Simulation summary

hexagonal BiBr3 (P6_322, no. 182), -1.5% biaxial strain in the (0001) plane; rev-vdW-DF2; volume: 33.5 Å³/atom; vs experiment: unstrained BiBr3 (C2/m): volume 36.37 Å³/atom (diffraction)
RhPtCuAl (F-43m), at 3 GPa; LDA (VWN)+SOC; density of states within about 0.2 eV of the Fermi level: 0.681 states/eV per atom; mean Fermi velocity: 3.758 10⁵ m/s